Simulation summary

According to AM05, okayamalite (B2Ca2O7Si) ([100] axis strained uniaxially by +1%) has a theoretical direct band gap of 6.016 eV.
According to PET-OMat-S (machine-learned potential), VGeO4 [Cmmm] has an energy difference ΔE with respect to the I41md ordered configuration of -0.554 meV/atom.
According to GGA-PBEsol, ZrTiNi2Si2 [P-4m2] has a volume of 15.0 Å³ per atom.
At the PBEsol+DMFT level, C2HfMo3N2 [R-3m] shows a largest paramagnetic-state d-shell local moment at long times of 0.285 μB, a max. instantaneous d moment of 1.750 μB and a mass enhancement m*/m of 1.190.
According to GFN1-xTB (tight binding), B6NP5 [Pmm2] has an average electron effective mass of 0.97 m₀.
According to PET-OMat-S+D3(BJ) (machine-learned potential), Sb4S3Te3 [Cm] (remark: without LO-TO splitting) has a maximum zone-center phonon frequency (no LO-TO splitting) of 235 cm^-1.
At the PET-OMat-S+D3(BJ) (machine-learned potential) level, C5FeO5 [C2/c] (pressure: 1 GPa) shows a volume of 14.4 Å³ per atom. Experimentally, C5FeO5 (C2/c) at ambient pressure has a volume of 16.01 Å³/atom (diffraction).
According to MS-PBEl, CoPdRhV [Pmmm] (remark: doubtful) has a net spin moment of 0.20 μB/atom.
According to r2SCAN+SOC, BiLu2N [P4/nmm] (pressure: 8 GPa) has a volume of 20.0 Å³ per atom.
At the HSE level, AlSe2 [P1] shows a K_0 of 18 GPa.
At the DFT-LDA level, FeMnS2 [P-4m2] (ε_biax = -1% in the (001) plane) (remark: not the ground state) shows a theoretical band gap E_g of 0.00 eV.
At the LDA+SOC level, Fe2NbV3 [P4/mmm] shows a net spin moment of 0.18 μB/atom.